Formula, Symmetry, System, Theory, Result, observed
ErMoB3, P21/m, no spin, PBE, G 158 GPa; Young's modulus E 375 GPa, -
KSb, #14, -, PBE, formation energy from the elements -0.4 eV atom⁻¹, "formation enthalpy -82.42 kJ/mol (298.15 K, National Bureau of Standards selected value)"
MgZrCu2, Fm-3m, -, PBE, G 47.5 GPa; Young's modulus E 123 GPa, -
Sc2Ir6B3, R-3m, -, PBE, theoretical density 13.42 g/cc; formation energy with respect to competing phases 138 meV atom⁻¹; cohesion energy 6.94 eV atom⁻¹; electronic DOS g(EF) 0.49 per eV per atom, -
BiBrPbTe2, #186, -, HSE06, computed energy band gap 1.7 eV, -
Rb2ThBr6, P21/c, -, r²SCAN+rVV10, theoretical density 4.37 g/cc; cohesion energy 3.90 eV atom⁻¹, -
full-Heusler LuPd2Sn, -, -, r2SCAN, ratio of the DOS at EF to the average DOS on the fuller side 0.74; average density of states on the fuller side 0.54 per eV per atom, -
Cs2LaIO6, R-3m, -, HSE06, computed energy band gap 4.1 eV, -